PBEsol predicts that TaMo2N3 in Amm2 (on the lattice of TaNb2N3) has a N(E) within ~0.2 eV of E$_{F}$ of 0.538 states/eV per atom, a polarization-averaged intraband plasma energy of 5.023 eV and a directionally averaged resistivity–mean free path product of 8.888 10⁻¹⁶ Ω m².
In the lab, unstrained PtMn (P4/mmm) shows an ordered moment of 4.3 μB (powder, for Mn, 295 K, neutron diffraction). LDA (VWN) predicts that PtMn in P4/mmm (+2.25% biaxial strain in the (110) plane, other dimensions held) has a N(E) within ~0.4 eV of E$_{F}$ of 0.592 states/eV per atom and a largest local spin magnetic moment μ$_{spin}$ of 3.668 Bohr magnetons.
PBEsol gives ordered In$_{0.75}$Al$_{0.25}$As$_{0.5}$Sb$_{0.5}$ in Pmm2 (ε_[010] = +3%, uniaxial) a mean atomic volume of 30.2 Å³/atom.
SevenNet-l3i5 (machine-learned potential) gives PtAuCuZn in Pmmm a lowest optical phonon frequency at Γ (imaginary shown as negative) of 74.43 cm^-1.